Computed values

Calculations on calcium gold fluoride (CaAuF5) in P-1 (+0.5% biaxial strain in the (001) plane) with DFT-HSE06 yield a calculated bandgap energy of 4.52 eV.
Calculations on ordered ZnSe0.25S0.5Te0.25 in I-4 (-2% biaxial strain in the (100) plane) with Stillinger-Weber (force field) yield an energy difference ΔE with respect to the unstrained lattice of 6.543 meV/atom and a mean biaxial stress (tension positive) of -2.325 GPa.
With DFT-r2SCAN, we obtain for Cu2Ga3 intermetallic in P-3m1 (+2.25% uniaxial strain along [0001], other dimensions held) a nearest-neighbor distance averaged over all atoms of 2.506 Å, a shortest Cu–X distance (X in the first shell) of 2.503 Å and a maximum distance from Cu to its first-shell neighbors of 2.839 Å.
Calculations on ZrTi2N3 in P-6m2 with DFT-r2SCAN yield a mean density of states in a window of roughly ±0.4 eV centred on EF of 0.339 states/eV per atom.
With DFT-r2SCAN, we obtain for ZrTi4C5 in I4/m a crystallographic density Dx of 5.285 g/cm^3, a nearest-neighbor distance averaged over all atoms of 2.155 Å, a length of lattice vector a of 6.976 Å, a length of lattice vector c of 4.425 Å and a mean bond length between the Zr site and its 6 nearest neighbours of 2.247 Å.
Calculations on titanium telluride (TiTe2) in R3m with HSE06+D3(BJ) yield a calculated bandgap energy of 0.00 eV. Measurements on TiTe2 (P-3m1) find a band gap of 0 eV (metallic, no gap).
With PBEsol+SOC, we obtain for yttrium silver selenide (YAgSe2) in C2 a calculated direct band gap of 1.742 eV.
With DFT-HSE06, we obtain for CuPdAg4 intermetallic in Pmmm a lowest q = 0 optical phonon frequency ν_opt (minus sign if imaginary) of 47.11 1/cm.
With SCAN+rVV10, we obtain for ordered MgSe0.125S0.125Te0.75 in Pm a ΔEf of -1.10 eV/atom.
With DFT-r2SCAN, we obtain for CsCl2 in C2/m (remark: without LO-TO splitting) a highest optical phonon frequency at Γ of 341 1/cm.
Calculations on titanium aluminum carbide (Ti6Al2C) in P-62m with MACE-MPA-0 (machine-learned potential) yield a V/N of 14.9 Å3/atom.
Calculations on zinc hafnium oxide (Zn2HfO4) in Cmmm with DFT-PBEsol yield a V/N of 11.8 Å3/atom.
Calculations on zinc-blende BeS in F-43m (at 3 GPa) with DFT-HSE06 yield a calculated bandgap energy of 4.10 eV. Experimentally, BeS (F-43m) at ambient pressure has a band gap of 5.5 eV.
With HSE06+D3(BJ), we obtain for BSe in R-3m (+2% biaxial strain in the (0001) plane) a calculated direct band gap of 3.690 eV.
With AM05, we obtain for BiIn4P3 in P-43m a V/N of 28.4 Å3/atom.
Calculations on calcium bismuth antimonide (Ca2BiSb2) in Immm (-2.4% biaxial strain in the (100) plane) with rMS-RPBEl yield a V/N of 30.5 Å3/atom.
Calculations on MgNbAl4 intermetallic in F-43m with MACE-MPA-0 (machine-learned potential) yield a lowest q = 0 optical phonon frequency ν_opt (minus sign if imaginary) of 83.42 1/cm.
Calculations on RbK3Na2As2 in P3m1 (-3% uniaxial strain along [11-20], other dimensions held) with N12-SX yield a calculated direct band gap of 0.698 eV, an energy difference ΔE with respect to the unstrained lattice of 4.035 meV/atom and a σ (uniaxial, tension positive) of -1.253 GPa.
Calculations on cesium sodium indium iodide (Cs2NaInI4) in P2/m (+2% biaxial strain in the (001) plane) with DFT-r2SCAN yield an energy difference ΔE with respect to the unstrained lattice of 1.550 meV/atom and a mean biaxial stress (tension positive) of 0.255 GPa.
With DFT-PBEsol, we obtain for CdKNaS4Sn in I-4 (remark: without LO-TO splitting) a highest optical phonon frequency at Γ of 349 1/cm.
Calculations on In3Ga2Sb5 in R3m with DFT-PBEsol yield a ΔEf of -0.07 eV/atom.
Calculations on Ag2InSn3 intermetallic in Fmm2 with r²SCAN-L (remark: doubtful) yield an energy of mixing ΔE_mix (reference states: AgIn2 and AgSn2, both in space group I4/mcm) of -0.038 meV/atom.
Calculations on Rh3Ga2Al intermetallic in P4/mmm (on the lattice of Co3Ga2Al) with DFT-PBEsol yield a nearest-neighbor distance averaged over all atoms of 2.452 Å and a mean bond length between the Rh site and its 8 nearest neighbours of 2.454 Å.
Calculations on potassium magnesium cadmium arsenide (KMg2Cd2As3) in R-3m with HISS yield a V/N of 25.7 Å3/atom.